Calculated properties

We ran r²SCAN+D3(BJ) on zinc indium gallium oxide (Zn$_{3}$InGaO$_{6}$) [R3m, no. 160] and found that its effective mass of electrons is 0.22 mₑ. Experimentally, Zn3InGaO6 (R-3m) has an electron mass of 0.2 m_e (Seebeck coefficient against carrier density).
When Mn5Co3N2 [Pmm2] (+1.2% shear strain between [010] and [100]) is calculated with LDA (remark: doubtful), the mean distance to the closest neighbouring atom is 1.960 angstrom, the shortest center-to-vertex distance in the N coordination polyhedron is 1.810 angstrom and the longest N–neighbour distance in the first coordination sphere is 1.850 angstrom.
We ran PBEsol on GaIn$_{3}$P$_{3}$Sb [Pm, no. 6] and found that its atomic volume is 26.2 Å3/atom.
We ran PBE on TaNbN [P3m1] and found that its a is 3.123 angstrom, its c-axis lattice parameter is 4.861 angstrom, its volumetric mass density is 11.64 g cm⁻³ and its mean distance to the closest neighbouring atom is 2.172 angstrom.
When magnesium zinc oxide (Mg$_{7}$ZnO$_{8}$) [P2/m, no. 10] (-3% biaxial strain parallel to (010)) is calculated with MACE-MPA-0+D3(BJ) (machine-learned potential), the atomic volume is 9.0 Å3/atom.
When CHfNNb [P4/mmm, no. 123] is calculated with PBEsol, the volumetric mass density is 11.02 g cm⁻³, the mean distance to the closest neighbouring atom is 2.230 angstrom, the a is 3.153 angstrom, the c-axis lattice parameter is 4.506 angstrom and the avg. NN distance at the Hf site (6 neighbors) is 2.237 angstrom.
When ScAlO3 [C2/m] is calculated with LDA (remark: doubtful), the effective mass of electrons is 1.31 mₑ.
When SnGeSi6 [P-42m] is calculated with GW (G0W0 from PBE), the theoretical band gap is 0.57 eV.
We ran PET-OMat-S (machine-learned potential) on KAgCl$_{2}$ (potassium dichloroargentate(I)) [P$\bar{3}$m1, no. 164] and found that its atomic volume is 26.6 Å3/atom.
We ran LDA on BiSbSe$_{2}$Te [R3m, no. 160] and found that its VRH shear modulus G is 28.65 GPa, its VRH Young's modulus is 71.47 GPa, its elastic modulus C$_{11}$ is 93.25 GPa, its elastic modulus C$_{12}$ is 27.86 GPa and its elastic modulus C$_{13}$ is 32.04 GPa.
We ran PBE on NbO$_{6}$SnSrTi [F$\bar{4}$3m, no. 216] (+1.5% biaxial strain parallel to (001)) and found that its average DOS within approximately ±0.2 eV of the Fermi level is 0.279 states/eV per atom, its energy difference ΔE with respect to the unstrained lattice is 5.569 meV/atom and its mean in-plane stress σ$_{∥}$ (positive = tensile) is 4.739 GPa.
We ran PBEsol on indium aluminum nitride (In$_{2}$AlN$_{3}$) [Imm2, no. 44] and found that its theoretical band gap is 0.54 eV.
We ran PBEsol on Hg2STe [Pmmn] and found that its atomic volume is 23.7 Å3/atom.
We ran r2SCAN on LiNbO$_{3}$ (LN) [C2/m, no. 12] (remark: doubtful: it includes the strain energy of another functional's geometry) and found that its formation energy from the elements is -2.64 eV per atom. Experiment gives LiNbO3 (hexagonal, R3c) a formation enthalpy of -1365.2 kJ/mol (298 K).
We ran PBEsol on Pt2Mo-type Ni$_{2}$V ([010] axis strained uniaxially by -3%) and found that its longest Ni–neighbour distance in the first coordination sphere is 2.534 angstrom and its average lateral strain is 1.383 %.
We ran PBEsol on a 2D form of WS$_{2}$ (tungsten disulphide) and found that its electron affinity (EA) is 3.76 eV.
We ran PET-OMat-S (machine-learned potential) on zirconium molybdenum ruthenium silicide (Zr$_{2}$MoRu$_{3}$Si$_{3}$) [Amm2, no. 38] ([100] axis strained uniaxially by -1%) and found that its energy difference ΔE with respect to the unstrained lattice is 0.708 meV/atom and its tension-positive uniaxial stress is -1.092 GPa.
We ran revPBE on O$_{8}$SiZr$_{3}$ [P2/m, no. 10] and found that its theoretical band gap is 2.73 eV.
We ran PBEsol on Heusler FeCo2In [Fm-3m] and found that its atomic volume is 12.8 Å3/atom. Experiment gives FeCo2In (Fm-3m) a volume of 11.67 Å³/atom (diffraction).
We ran r²SCAN+D4 on AgInTe$_{2}$ (silver indium ditelluride) [R$\bar{3}$m, no. 166] and found that its atomic volume is 26.8 Å3/atom. Experiment gives AgInTe2 (I-42d) a volume of 33.02 Å³/atom (diffraction).
When calcium cadmium fluoride (CaCdF$_{4}$) [P4/mmm, no. 123] (-0.8% biaxial strain parallel to (100)) is calculated with GW (G0W0 from PBEsol), the theoretical band gap is 7.00 eV.
We ran rev-vdW-DF2 on Pb$_{8}$S$_{2}$Se$_{5}$Te [Pm, no. 6] and found that its theoretical minimum direct energy gap is 0.246 eV.
When lead strontium ruthenium oxide (PbSrRu$_{2}$O$_{6}$) [Amm2, no. 38] is calculated with revPBE, the formation energy from the elements is -1.20 eV per atom.
We ran Stillinger-Weber (force field) on Cd$_{2}$S$_{3}$SeZn$_{2}$ [Cm, no. 8] and found that its incompressibility is 69 GPa.
When Ta$_{2}$O$_{5}$ (tantalum(V) oxide) [Cmmm, no. 65] ([100] axis strained uniaxially by -1.5%) is calculated with HSE06@PBE, the theoretical band gap is 4.01 eV. In experiments on unstrained Ta2O5 (phase not stated), the band gap is 3.9 eV.
We ran PET-OMat-S (machine-learned potential) on Heusler GeNi$_{2}$Zn (at 1.5 GPa) and found that its atomic volume is 12.1 Å3/atom.
We ran rigid-ion Morse (force field) on barium calcium titanium oxide (BaCaTi$_{2}$O$_{6}$) [I4mm, no. 107] (remark: doubtful: it relaxed to a cell whose proportions differ from the given one's by over 8%) and found that its atomic volume is 12.2 Å3/atom.
When monoclinic hafnium niobium oxide (HfNbO4) [Pc] is calculated with PBE, the formation energy from the elements is -2.98 eV per atom.
When SrIn2Si2 [I4/mmm] is calculated with r²SCAN+D4, the average DOS within approximately ±0.2 eV of the Fermi level is 0.384 states/eV per atom.
We ran GFN1-xTB (tight binding) on indium scandium nitride (In$_{5}$ScN$_{6}$) [R3, no. 146] and found that its elastic modulus C$_{44}$ is 22.34 GPa, its Voigt-Reuss-Hill Poisson ratio ν$_{VRH}$ is 0.343, its longitudinal wave speed c$_{L}$ in a polycrystal is 4.170 km/s, its speed of sound (shear waves, polycrystal) is 2.040 km/s and its Debye temperature from elastic constants is 279.6 K.
When tantalum zirconium nitride (Ta$_{2}$ZrN$_{3}$) [P$\bar{6}$2m, no. 189] (constrained to the Ta$_{2}$NbN$_{3}$ lattice) is calculated with PBE, the mean distance to the closest neighbouring atom is 2.135 angstrom and the avg. NN distance at the Zr site (3 neighbors) is 2.125 angstrom.
We ran r2SCAN on C$_{3}$Ge$_{2}$Si$_{4}$Sn [P3m1, no. 156] and found that its average DOS within approximately ±0.2 eV of the Fermi level is 0.169 states/eV per atom.